First-principles data

| formula | symmetry | case | functional | remark | result | measured |
|---|---|---|---|---|---|---|
| BaInFeF6 | P3m1 | - | r2SCAN+rVV10 | - | formation energy from the elements -3.01 eV atom⁻¹ | - |
| Sr2Fe3O5 | Cmmm | - | r2SCAN+rVV10 | - | formation energy from the elements -2.04 eV atom⁻¹ | - |
| NbSi2 | Cmcm | under biaxial strain of -1.2% in the (001) plane | DFT (r2SCAN) | - | unit cell dimension a 3.499 Å; lattice parameter b 14.09 Å; lattice constant c 3.595 Å; density ρ 5.588 g/cm^3; average nearest-neighbour interatomic distance 2.510 Å; shortest center-to-vertex distance in the Nb coordination polyhedron 2.618 Å | unstrained NbSi2 (P6222): density = 5.72 g/cm³ |
| Ag2Ga2SSe3 | C2 | under biaxial strain of +1.6% in the (001) plane | DFT (r2SCAN) | without LO-TO splitting | maximum zone-center phonon frequency (no LO-TO splitting) 328 cm⁻¹ | - |
| HfNbC2 | Pmmn | - | DFT (r2SCAN) | - | intrinsic resistivity at 300 K 31.2 μΩ cm | - |
| NbW3 | Pm-3n | - | PBEsol+DMFT | - | largest persistent d-electron local moment in the paramagnet 0.077 Bohr magnetons; largest instantaneous d-electron local moment 1.708 Bohr magnetons; effective mass enhancement 1.030 | - |
| ZrVBr6 | P-31m | - | HISS | - | net magnetic moment μ 0.00 μ_B/atom | - |
| Sc2InAl3N6 | Pm | - | DFT (r2SCAN) | - | unit cell dimension a 5.275 Å; lattice parameter b 3.046 Å; lattice constant c 7.497 Å; density ρ 5.097 g/cm^3; average nearest-neighbour interatomic distance 2.093 Å; lattice angle β of the conventional cell 90.11 deg | - |
| cristobalite-type GeO2 | P41212 | -1.5% (100) biaxial strain, out-of-plane dimension fixed | revM06 | - | calculated VBM–CBM gap 7.64 eV | unstrained GeO2 (rutile, P42/mnm): band gap = 4.68 eV (10 K, optical absorption) |
| SrZrO2Se | P4mm | - | hybrid DFT (HSE06) | - | calculated minimum direct band gap 3.964 eV | - |
| NiRhF6 | R-3 | +1.2% biaxial strain in the (0001) plane | DFT (r2SCAN) | without LO-TO splitting | maximum zone-center phonon frequency (no LO-TO splitting) 566 cm⁻¹ | - |
| Ga4P2AsSb | P-42m | on the lattice of In4P2AsSb | DFT (r2SCAN) | - | average nearest-neighbour interatomic distance 2.624 Å; average distance from the Ga site to its 4 nearest neighbors 2.651 Å | - |
| BaN2 | C2/c | - | AM05 | - | average volume per atom 18.0 Å³/atom | volume = 18.39 Å³/atom (295 K, diffraction) |
| stannite-type Cu2ZnGeSe4 | - | [001]–[100] shear strain: +5.4% | DFT (r2SCAN) | - | average nearest-neighbour interatomic distance 2.397 Å; shortest center-to-vertex distance in the Se coordination polyhedron 2.385 Å; maximum first-shell bond length around selenium 2.491 Å | - |
| AgHSe | Aem2 | - | HSE06+D3(BJ) | doubtful: it relaxed to a cell whose proportions differ from the given one's by over 8% | softest optical mode frequency at q = 0 (negative if unstable) 42.40 cm⁻¹ | - |
| InGa2Bi3 | I-4m2 | - | DFT (r2SCAN) | - | average volume per atom 34.2 Å³/atom | - |
| CdInSbS | Cm | - | DFT (r2SCAN) | - | average volume per atom 30.5 Å³/atom | - |
| NaAuCdSiS2Se2 | P1 | on the lattice of NaAgCdSiS2Se2 | DFT (r2SCAN) | - | average nearest-neighbour interatomic distance 2.322 Å; average distance from the Au site to its 4 nearest neighbors 2.741 Å | - |
| BaZn3Ga | I4mm | - | DFT (PBEsol) | - | DOS near EF (about ±0.4 eV) 0.568 states/eV per atom; isotropic shear modulus μ (Hill approximation) 24.69 GPa; Young's modulus (Voigt–Reuss–Hill average) 64.18 GPa; C11 104.1 GPa; C12 12.67 GPa; C13 43.88 GPa | - |
| Fr2K2OI2 | I4/mmm | - | PET-MAD-S 1.6 (machine-learned potential) | without LO-TO splitting | maximum zone-center phonon frequency (no LO-TO splitting) 253 cm⁻¹ | - |
| NiCuTe | F-43m | - | hybrid DFT (HSE06) | without LO-TO splitting | maximum zone-center phonon frequency (no LO-TO splitting) 217 cm⁻¹ | - |
| K3SeO4H | P-43m | - | SG4 | - | ε(0) 6.3 | - |
| CsPO3 | Immm | - | DFT (PBEsol) | - | highest phonon frequency at q = 0 for the cell used in the calculation 1247 cm⁻¹ | - |
| K3P | P63/mmc | +2.4% biaxial strain in the (0001) plane | DFT (PBEsol) | - | E(ε) − E(0) 4.405 meV per atom; direction-averaged in-plane stress σip (positive for tension) 0.842 GPa | - |